When a neutral arsenic-site vacancy (site 4 of 4) in a sheet of GeAs2 (cell size N_atoms = 48) is calculated with HISS, the valence band maximum below the vacuum level is 5.77 eV.
When Sr8Rh5 in Pm-3m is calculated with mBEEF, the DOS near EF (about ±0.4 eV) is 0.623 states/eV per atom.
When HfNiRu5Zn in Amm2, no. 38 is calculated with DFT-r2SCAN, the aggregate shear-wave velocity VS is 2.419 km/s and the Debye characteristic temperature from elastic data is 336.2 K.
When Y2IrNi(010) surface in P2_1/m, no. 11 (8.1 Å thick film) is calculated with DFT-r2SCAN, the average nearest-neighbor distance is 2.627 Å, the film thickness t from the outermost nuclear positions is 6.005 Å and the minimum distance between any two atoms is 2.452 Å.
We ran DFT-HSE06 on the (100) surface of Sr2Sc2Bi2S in I4/mmm (9.7 Å film) (remark: doubtful: it includes the strain energy of another functional's geometry) and found that its E_surf is 0.59 J/m2.
As measured, RbCdF3 (Pm-3m) has a = 4.398 Å and a density of 4.971 g/cm³ (perovskite (cubic), 298 K, X-ray). We ran DFT-PBEsol on cubic RbCdF3 in Pm-3m, no. 221 and found that its unit-cell parameter a is 4.422 Å, its theoretical density is 4.895 g/cm^3, its average nearest-neighbor distance is 2.394 Å and its average nearest-neighbor distance around Rb (CN = 12) is 3.127 Å.
When a neutral chlorine-site vacancy in a sheet of RuTlOCl4 (28-atom cell, chemical potentials of the pure elements) is calculated with DFT-HSE06 (remark: doubtful: it includes the strain energy of another functional's geometry), the E_form is 0.89 eV.
We ran DFT-HSE06 on Mg2ScZn(110) surface in P4mm, no. 99 (13.3 Å thick film) and found that its workfunction is 3.55 eV.